We ran r²SCAN+rVV10+SOC on At2 Pb1 in R-3m, No. 166 and found that its harmonic mean of the directional hole effective masses is 0.177 mₑ. When Pd3Mn7 in C2/m (on the lattice of Pd3Ni7) is calculated with HSE03, the calculated bandgap energy is 0.0 eV. We ran DFT-HSE06 on Au4 Li3 in Immm, No. 71 and found that its E_form is -0.5 eV/atom. We ran DFT (LDA) on a sheet of Nb2 Pd1 Se6 and found that its work function φ is 5.5 eV. When Zr4TiIn5 in P4/mmm is calculated with DFT-HSE06, the density of states within about 0.2 eV of the Fermi energy is 0.462 states/eV per atom. We ran optB86b-vdW on NaCaLuH6 in P-6 (+1.6% biaxial strain in the (11-20) plane) (remark: doubtful) and found that its harmonic mean of the directional hole effective masses is 1.320 mₑ. In the lab, unstrained Ni3Al (cubic Cu3Au type (L1_2), Pm-3m) shows an ordered moment of 0.075 μB (for Ni, magnetisation). When gamma′-trinickel aluminide in Pm-3m, No. 221 (uniaxial strain ∥ [111]: +1.6%) is calculated with AM05 (remark: doubtful: the run may have ended in a false, metastable or unconverged electronic or spin state), the spin polarization near EF is -11.18 % and the max. atomic spin moment ms is 0.093 Bohr magnetons. When Al2 Co5 Ti3 in P4/mmm, No. 123 ((001) biaxial strain, ε = +1.2%) is calculated with DFT-PBEsol (remark: doubtful), the net spin moment is 0.2 Bohr magnetons per atom. When yttrium niobate (YNbO4) in I4_1/amd, No. 141 is calculated with DFT-PBEsol, the conduction-band effective mass is 0.99 mₑ. We ran rMS-RPBEl on Al1 As1 In3 N3 in P3m1, No. 156 and found that its density of states within about 0.2 eV of the Fermi energy is 0.156 states/eV per atom. Experiment gives SiO2 (amorphous) a Poisson's ratio of 0.17 (glass) and a transverse speed of sound of 3.76 km/s. Experiment gives SiO2 (amorphous, fused quartz) a longitudinal speed of sound of 5970 m/s (ultrasound). Experiment gives SiO2 (quartz) a Debye temperature of 567 K (298 K, from elastic constants, from room-temperature elastic data). We ran DFT-PBEsol on pyrite-type silica and found that its Poisson's ratio (Voigt–Reuss–Hill average) is 0.222, its longitudinal sound velocity vl (polycrystalline) is 11.83 km s⁻¹, its S-wave velocity of the polycrystalline material is 7.074 km s⁻¹ and its ΘD (elastic) is 1199 K. When O5 Ta1 W1 in C2/c, No. 15 is calculated with DFT-PBEsol, the calculated bandgap energy is 0.0 eV. When Cr1 Nb3 in P6_3/mmc, No. 194 is calculated with DFT-PBEsol, the lowest optical-branch frequency at the BZ center (negative for an imaginary mode) is 51.71 1/cm. We ran DFT-HSE06 on InSbS2 in R3m (-0.75% biaxial strain in the (0001) plane) and found that its conduction-band effective mass is 0.29 mₑ. We ran DFT (LDA) on C14H4Se12 in P2_1, No. 4 and found that its harmonic mean of the directional hole effective masses is 1.117 mₑ. We ran MACE-MPA-0 (machine-learned potential) on PtCo4Ni in P3m1 and found that its stiffness matrix element C44 is 72.88 GPa, its Poisson's ratio (Voigt–Reuss–Hill average) is 0.303, its longitudinal sound velocity vl (polycrystalline) is 5.428 km s⁻¹, its S-wave velocity of the polycrystalline material is 2.885 km s⁻¹ and its ΘD (elastic) is 418.6 K.